Computed values

[r²SCAN+rVV10] nickel(I) iodide (F-43m): atomic volume = 24.2 A^3/atom
[r²SCAN+rVV10] germanium(II) telluride (Cmc21): atomic volume = 28.4 A^3/atom; vs lab value: GeTe (Fm-3m): volume = 27.27 Å³/atom (diffraction)
[HSE] orthorhombic germanium(II) sulfide (Pnma): calculated bandgap = 1.71 eV; vs lab value: band gap = 1.8 eV (orthorhombic)
[r²SCAN+rVV10] In(OH)3·H2O (Pc): ΔEf = -1.28 eV per atom
[r²SCAN] GdBiFe2O6 (Pmn21): net spin moment = 0.70 Bohr magnetons per atom
[GGA-PBEsol] CeThN3 (P21/c): net spin moment = 0.00 Bohr magnetons per atom
[r²SCAN+U+rVV10] Cl6 Mn1 Ti2 (C2/m): ρ_calc = 2.92 g cm⁻³, decomposition energy ΔEd (compound minus competing phases) = 1 meV/atom
[spin-polarised G0W0@HSE06] B2 Fe1 O6 V1 (R-3), start: HSE06: energy of the lowest unoccupied d state relative to the CBM (G0W0 on HSE06) = 0.00 eV